| crystal | space group | case | method | remark | result | measured |
|---|---|---|---|---|---|---|
| half-Heusler LiMgP | No. 216 | - | DFT-PBEsol | - | volume 18 Å³ per atom | - |
| rock salt yttrium monoselenide | - | - | DFT-PBEsol | - | lattice constant a 5.689 Å; density 6.055 g/cm³; mean distance to the nearest neighbour 2.845 Å; shortest distance from Se to its first shell of neighbours 2.845 Å; longest distance from Se to its first shell of neighbours 2.845 Å | a = 5.711 Å |
| rhombohedral ordered Ge₀.₅Si₀.₅C | No. 160 | (0001)-plane biaxial strain: +3% | DFT-PBEsol | doubtful | lattice thermal conductivity along the c axis at 300 K 90.19 W/(m K) | - |
| L12 Pd₃Lu | - | - | rev-vdW-DF2 | - | bulk modulus 152 GPa | - |
| tetragonal ordered YSe₀.₅S₀.₅ | No. 123 | - | DFT-PBEsol | - | bulk modulus 95 GPa | - |
| B1 potassium fluoride | - | (001)-plane biaxial strain: +2% | DFT-PBEsol | - | lowest optical phonon at the zone centre (negative if imaginary) 151.5 cm⁻¹ | - |
| cubic boron monoarsenide | - | uniaxially strained by +3.6% along [111] | GLLB-SC | - | calculated smallest direct gap 3.106 eV | unstrained BAs (F-43m): smallest direct gap = 4.12 eV (298 K, ellipsometry) |
| cubic ordered Al₀.₇₅In₀.₂₅Sb | No. 215 | - | DFT-PBEsol | - | hole mass (harmonic mean over directions) 0.146 m_e; shear modulus (Hill average) 26.34 GPa; Young's modulus (Hill average) 67.40 GPa; highest zone-centre vibration of the computed cell 319.9 cm⁻¹; energy of mixing from AlSb and InSb in the F-43m structure 5.542 meV/atom; Poisson's ratio (Hill average) 0.280 | - |
| tetragonal CaCu₂Si₂ | No. 139 | - | DFT-PBEsol | - | volume 16 Å³ per atom | volume = 16.32 Å³/atom (diffraction) |